Computed values

MoSeS (P-3m1); revTPSS; calculated bandgap 0.58 eV [experimental value: MoSeS (P3m1): band gap 1.96 eV (film, 1 layer, 13 K, scanning tunnelling spectroscopy)]